Calculated properties

We ran r2SCAN meta-GGA on rhombohedral AlCo$_3$Sc$_2$ [R$\bar{3}$m, No. 166] (remark: without LO-TO splitting) and found that its highest phonon wavenumber at q = 0 (without LO–TO splitting) is 439 1/cm. We ran DFT-LDA on hexagonal TiLiNO [P$\bar{6}$m2, No. 187] and found that its mean atomic volume is 10 Å³ per atom. We ran vdW-DF3-opt1 on trigonal Sn$_2$ZrBa$_3$O$_9$ [P$\bar{3}$m1, No. 164] and found that its electron band mass is 0.32 m_e. When tetragonal InCuCa$_2$ [P4/mmm, No. 123] is calculated with DFT (PBEsol), the bulk modulus B is 40 GPa. We ran r2SCAN-L on tetragonal RuCa$_2$N$_2$ [I4/mmm, No. 139] and found that its N(E) within ~0.2 eV of E$_F$ is 0.527 states/eV per atom. We ran HSE06 hybrid DFT on Ba2SrNa [Pmmm] (remark: doubtful: it relaxed to a cell whose proportions differ from the given one's by over 8%) and found that its computed band gap is 0.0 eV. We ran DFT (PBEsol) on orthorhombic GaSc$_4$As$_5$ [Imm2, No. 44] (keeping the In$_4$GaAs$_5$ lattice) (remark: without LO-TO splitting) and found that its highest phonon wavenumber at q = 0 (without LO–TO splitting) is 276 1/cm. We ran DFT (PBEsol) on NbPd3Zn2 [P4/mmm] and found that its ρλ perpendicular to the c-axis is 10.67 10⁻¹⁶ Ω m², its bulk resistivity × MFP, c direction is 13.92 10⁻¹⁶ Ω m², its ν$_{VRH}$ is 0.324, its polycrystalline longitudinal sound velocity is 5.177 km s⁻¹, its aggregate shear-wave velocity V$_S$ is 2.640 km s⁻¹ and its θ$_D$^el is 362.2 K. We ran HSEsol on orthorhombic CuSrBaLiO$_4$ [Pmmm, No. 47] and found that its mean atomic volume is 14 Å³ per atom. We ran MACE-MPA-0 (machine-learned potential) on monoclinic TaSc$_2$LiO$_6$ [P2$_1$/c, No. 14] (remark: without LO-TO splitting) and found that its highest phonon wavenumber at q = 0 (without LO–TO splitting) is 749 1/cm. We ran HISS+SOC on Ti3AgN2 [P63/mmc] and found that its computed band gap is 0.0 eV. When WSiGe [P3212] is calculated with LAK, the E$_{form}$ is 0.1 eV per atom. We ran HSE06 hybrid DFT on monoclinic Sn$_2$In [C2/m, No. 12] and found that its computed band gap is 0.0 eV. We ran RPA@r2SCAN on cubic RhScLiSb [F$\bar{4}$3m, No. 216] and found that its E$_{form}$ is -0.9 eV per atom. We ran DFT (PBEsol) on hexagonal Ru$_2$Ta [P6$_3$/mmc, No. 194] and found that its elastic stiffness c33 is 516.4 GPa, its elastic stiffness c44 is 73.99 GPa, its ν$_{VRH}$ is 0.384, its polycrystalline longitudinal sound velocity is 5.129 km s⁻¹, its aggregate shear-wave velocity V$_S$ is 2.223 km s⁻¹ and its θ$_D$^el is 304.6 K. When cubic TlLi$_2$P [Fm$\bar{3}$m, No. 225] is calculated with MACE-MPA-0 (machine-learned potential), the polycrystalline longitudinal sound velocity is 3.127 km s⁻¹, the aggregate shear-wave velocity V$_S$ is 1.027 km s⁻¹ and the θ$_D$^el is 132.4 K. When Cs2BiSbN2 [Cm] is calculated with HSE06 hybrid DFT (remark: doubtful: it relaxed to a cell whose proportions differ from the given one's by over 8%), the mean atomic volume is 42 Å³ per atom. When triclinic Ag$_4$TeS$_7$ [P1, No. 1] is calculated with DFT (PBEsol), the mass density is 5.064 g cm⁻³, the average distance from each atom to its closest neighbor is 2.309 Å, the a-axis lattice constant is 6.426 Å, the b is 6.492 Å, the unit-cell parameter c is 7.694 Å and the average distance from S to the nearest atom is 2.213 Å. We ran PET-OMat-S (machine-learned potential) on tetragonal CoZr$_2$ [I4/mcm, No. 140] and found that its mean atomic volume is 19 Å³ per atom. When CoZr2 (I4/mcm) is measured, the volume is 18.62 Å³/atom (diffraction). When orthorhombic GeSe (-0.5% [010] uniaxial strain) is calculated with HSE06 hybrid DFT, the computed smallest direct gap is 1.401 eV. When unstrained GeSe (Pnma) is measured, the smallest direct gap is 1.15 eV (single crystal, room-temperature absorption). We ran HSE06 hybrid DFT on tetragonal In$_3$Hg$_2$Au$_3$Te$_8$ [P$\bar{4}$, No. 81] (keeping the Ag$_3$Hg$_2$In$_3$Te$_8$ lattice) and found that its computed band gap is 0.0 eV. We ran HSE06 hybrid DFT on hexagonal Pd2Ge [P-62m] and found that its N(E) within ~0.4 eV of E$_F$ is 0.182 states/eV per atom. When tetragonal perovskite HfSrO$_3$ (+2% (001) biaxial strain) is calculated with DD-RSH-CAM, the computed band gap is 6.9 eV. When unstrained HfSrO3 (cubic perovskite, Pm-3m) is measured, the band gap is 6.1 eV. When Cd3ZnSeTe3 [R3m] is calculated with DFT (PBEsol) (remark: doubtful), the c-axis lattice thermal conductivity at room temperature is 3.127 W/m·K. We ran r2SCAN meta-GGA on rhombohedral ZnHg$_3$MgTe$_5$ [R3m, No. 160] (+2.4% [11$\bar{2}$0] uniaxial strain) and found that its a-axis lattice constant is 4.563 Å, its unit-cell parameter c is 55.65 Å, its mass density is 6.491 g cm⁻³, its average distance from each atom to its closest neighbor is 2.775 Å, its shortest Hg nearest-neighbour distance is 2.827 Å and its distance from mercury to the furthest atom in its first coordination sphere is 2.851 Å. We ran DFT (PBEsol) on hexagonal Lu$_2$Cl$_3$I$_3$ [P$\bar{6}$, No. 174] (remark: doubtful) and found that its direction-averaged hole mass m$_h$ (harmonic mean) is 0.419 m_e. We ran r2SCAN+D3(BJ)-ATM on Cs2Rb2Li2BiSb [Pm] and found that its electron band mass is 0.19 m_e. We ran DSH+SOC on orthorhombic LuAcS$_3$ [Cmcm, No. 63] and found that its computed band gap is 2.2 eV. When triclinic Al$_2$CdZn$_2$Se$_6$ [P1, No. 1] is calculated with HSE06 hybrid DFT, the computed band gap is 2.6 eV. When HfZr2GeO8 [Cmm2] is calculated with DFT (PBEsol), the computed band gap is 2.4 eV. When orthorhombic BiSnCaBa [Pmmm, No. 47] is calculated with BEEF-vdW (remark: doubtful: the cell and its end members may not have kept one structure), the alloy formation enthalpy from the P4/mmm parent compounds Ca$_2$SnBi and Ba$_2$SnBi is 45.25 meV atom⁻¹. We ran rVV10 on monoclinic AlRhI$_6$ [C2, No. 5] and found that its lowest zone-center optical phonon frequency (negative if imaginary) is 51.14 1/cm.